In experiments on TiPd3 (P63/mmc), the formation enthalpy is -260 kJ/mol (powder, direct synthesis calorimetry). At the LDA level, L12 TiPd3 (remark: doubtful: it includes the strain energy of another functional's geometry) shows an E_f of -0.67 eV per atom.